PBE0 run on tetragonal MoSi₂ finished: elastic constant C33 = 563 GPa, elastic constant C44 = 226 GPa, elastic constant C66 = 213 GPa; vs experimental value: C33 = 514.5 GPa, C44 = 204.2 GPa, C66 = 193.6 GPa
optB88-vdW run on Ni3Si [Pm-3m] finished: elastic constant C33 = 304 GPa, elastic constant C44 = 120 GPa, elastic constant C66 = 120 GPa
G₀W₀@r2SCAN run on NaCl-type KBr, at the r2SCAN+rVV10 geometry finished: calculated band gap = 7.62 eV; vs experimental value: band gap = 7.4 eV
vdW-DF3-opt2 run on CsLiSO₄ [Pnma] finished: energy of formation = -2.02 eV/atom
AM05 run on cubanite (CuFe2S3) [Pnma] (remark: it relaxed far from the starting structure) finished: bulk modulus = 62 GPa; vs experimental value: bulk modulus = 55.3 GPa (orthorhombic cubanite, single crystal, 300 K, single-crystal X-ray compression)
r2SCAN0 run on InI [Cmcm] finished: calculated least direct gap = 2.69 eV
vdW-DF2 run on rock-salt HfN [Fm-3m] finished: energy of formation = -1.60 eV/atom; vs experimental value: formation enthalpy = -88.2 kcal/mol, or -1.91 eV/atom (B1, 298 K)
HSE06+D3 run on Tl₂Cd₂(SO₄)₃ [P2₁3] (remark: D3 may have made this false) finished: lattice constant a = 10.503 Å; vs experimental value: a = 10.385 Å (langbeinite)
r2SCAN with spin-orbit coupling run on mixed-valence perovskite CsAuBr₃, at the r2SCAN+rVV10 geometry finished: calculated band gap = 0.41 eV; vs experimental value: optical gap = 1.6 eV (distorted perovskite, optical reflectivity)
r2SCAN run on hübnerite (MnWO₄) (remark: without LO-TO splitting) finished: top optical phonon = 843 cm-1; vs experimental value: highest zone-centre phonon = 885 cm⁻¹ (Raman scattering)
PBE run on WOCl₄ [I4] (remark: the highest of several in any direction) finished: LO phonon at Γ = 890 cm⁻¹
LAK run on cyanospinel K₂Zn(CN)₄ finished: isotropic shear modulus = 1.83 GPa, isotropic Young's modulus = 5.35 GPa, isotropic Poisson's ratio = 0.462, elastic constant C11 = 30.7 GPa, elastic constant C12 = 19.8 GPa, elastic constant C13 = 19.8 GPa